Simulation summary

When Mg3 N4 Si1 Sr1 in I4₁/a (geometry optimized with r2SCAN) is calculated with r2SCANh, the calculated direct band gap is 4.17 eV.
When Ag5SbS4 in Cmc21 (on the r2SCAN structure) is calculated with r2SCANh, the calculated direct band gap is 1.59 eV. Measurements on Ag5SbS4 (Cmc21) find a band gap of 1.62 eV (stephanite, powder, diffuse reflectance spectroscopy).
We ran HSE06+D3 on CdFe₂O₄ spinel ferrite and found that its calculated direct band gap is 3.45 eV. In the lab, CdFe2O4 (alloy, Fd-3m) shows a smallest direct gap of 2.1 eV (film, 130 nm, optical absorption).
When Cd1 I6 Tl4 in P4/mnc is calculated with r2SCAN+rVV10, corrected for spin-orbit coupling, the calculated direct band gap is 1.94 eV. Experiment gives Cd1 I6 Tl4 (P4/mnc) an optical gap of 2.8 eV (at an unstated temperature).
We ran PBE0 on TbIG (terbium iron garnet) (remark: 4f levels left out) and found that its calculated direct band gap is 4.08 eV.
We ran DFT-PBE on Bi2 O5 Sr2 in Pnma and found that its calculated direct band gap is 2.32 eV.
We ran HSE06, corrected for spin-orbit coupling on HfPtSn in F-43m and found that its calculated direct band gap is 2.50 eV.
We ran GLLB-SC on delta-CsPbI3 in Pnma (on the r2SCAN+rVV10 structure) and found that its calculated direct band gap is 4.15 eV.